Computed values

PBE predicts that W3Mo5N8 (P3m1) (+2% biaxial strain in the (0001) plane) has a calculated band gap E_g of 0.0 eV.

LDA gives tetragonal Bi2Pd (-1.2% biaxial strain in the (001) plane) a D(E) averaged from about 0.2 eV below to about 0.2 eV above E_F of 0.401 states/eV per atom, an average v_F of 9.012 10⁵ m/s, a total energy per atom referenced to zero strain of 2.778 meV atom⁻¹ and an average of the two in-plane principal stresses (tension taken as positive) of -1.439 GPa.

PBEsol predicts that Ru2GeSi (P21) has a volume of 14 Å³/atom.

As measured, LaZn (Pm-3m) has a formation enthalpy of -59.99 kJ/mol (powder, 298 K, solution calorimetry in liquid tin). vdW-DF-C09 gives cubic LaZn (Pm-3m, no. 221) a heat of formation of -0.3 eV per atom.

SevenNet-0 (machine-learned potential) gives hexagonal NiIn3 (P63/mmc, no. 194) (remark: doubtful: it relaxed to a cell whose proportions differ from the given one's by over 8%) a volume of 24 Å³/atom.

PBE predicts that orthorhombic ordered WGe0.5Si0.5O4 (Pmmm, no. 47) has a calculated density of 7.941 g/cm³, a mean NN distance of 1.895 angstrom, an a-axis lattice constant of 2.780 angstrom, a lattice constant b of 6.649 angstrom, a c lattice constant of 6.747 angstrom and an average distance from the W site to its 6 nearest neighbors of 2.017 angstrom.

PBEsol predicts that SrZnPF (P4/nmm) has a lowest q = 0 optical phonon frequency ν_opt (minus sign if imaginary) of 78.01 cm^-1.

In the lab, unstrained Ga2S3 (Cc) shows a highest zone-centre phonon of 411 cm⁻¹ (powder, infrared spectroscopy). PBEsol predicts that rhombohedral Ga2S3 (R-3c, no. 167) (on the lattice of In2S3) (remark: without LO-TO splitting) has a top zone-centre optical mode of 249 cm^-1.

When SnTe (Fm-3m) is measured, the bulk modulus is 37.8 GPa (isotropic average of measured elastic constants). LDA gives rock-salt SnTe (Fm-3m) a K_0 of 49 GPa.

LDA gives VWS3Se (P3m1) (on the lattice of NbWS3Se) a net magnetic moment μ of 0.1 Bohr magnetons per atom.

PBE gives rhombohedral MgGeN2 (R3m, no. 160) (+2% biaxial strain in the (0001) plane, other dimensions held) a total energy per atom referenced to zero strain of 9.417 meV atom⁻¹ and an average of the two in-plane principal stresses (tension taken as positive) of 5.898 GPa.

PBEsol predicts that orthorhombic Al2BP3 (C222, no. 21) has a calculated density of 2.546 g/cm³, a mean NN distance of 2.138 angstrom, an a-axis lattice constant of 5.112 angstrom, a lattice constant b of 15.35 angstrom and a c lattice constant of 5.245 angstrom.

GFN1-xTB (tight binding) predicts that Si7C6Ge (R3m) (at 1 GPa) has a D(E) averaged from about 0.4 eV below to about 0.4 eV above E_F of 0.207 states/eV per atom.

PBE gives rhombohedral ordered ZrS1.75Se0.25 (R3m, no. 160) an orientationally averaged effective hole mass (harmonic average) of 0.500 m₀.

GFN1-xTB (tight binding) gives 2H-SiC (P63mc, no. 186) an E − E(Imm2) of -434.5 meV atom⁻¹.

TPSS predicts that ErP (Fm-3m) (remark: not the ground state) has a volume of 22 Å³/atom.